Computed values

CsBr7 (R-3m) was studied in HSEsol, where its calculated least direct gap equals 2.27 eV, its density equals 2.43 g/cm³ and its energy above competing phases equals 124 meV/atom.
CsPb2CoO6 (P-31m) was studied in DFT-HSE06, where its calculated least direct gap equals 2.90 eV.
PdAuSn2 (P-3m1) was studied in DFT-r2SCAN, where its magnetic moment equals 0.00 μB per atom.
ScNiAl (P-62m) was studied in DFT-r2SCAN, where its volume equals 15.7 Å³ per atom.
Within DFT-r2SCAN, Y2NiIr6 (R-3m) is found to have a magnetic moment of 0.00 μB per atom.
Within DFT-r2SCAN, LaCuOS (P4/nmm) is found to have an electronic permittivity by r2SCAN of 6.65.
Within DFT-PBE, La3V4O12 (Pmm2) is found to have a bulk modulus of 185 GPa.
Within DFT-HSE06, HfSeS (P3m1) is found to have a calculated least direct gap of 2.48 eV.
Ti4VO5 (C2/m) (no spin) was studied in DFT-r2SCAN, where its shear modulus equals 116 GPa and its Young's modulus equals 294 GPa.
Within DFT-HSE06, Ti2CO2 MXene is found to have a calculated least direct gap of 1.40 eV.
Ag2GeS3 (Cmc21) was studied in HSEsol, where its calculated band gap equals 1.64 eV. As measured, it has a band gap of 1.98 eV (optical absorption edge).
delafossite CoPdO2 (R-3m) was studied in DFT-PBE, where its formation energy equals -0.84 eV per atom.
LaZn3As3 (P63/mmc) was studied in DFT-r2SCAN, where its formation energy equals -0.71 eV per atom.
PbHgF6 (Amm2) was studied in DFT-r2SCAN, where its density equals 8.81 g/cm³, its energy above competing phases equals 83 meV/atom and its cohesive energy equals 2.89 eV/atom.
RbRe3Br10 (C2/m) was studied in r2SCAN+rVV10, where its magnetic moment equals 0.00 μB per atom.
Within DFT-r2SCAN, Hf2Ti2C3S (P63/mmc) is found to have a volume of 12.5 Å³ per atom.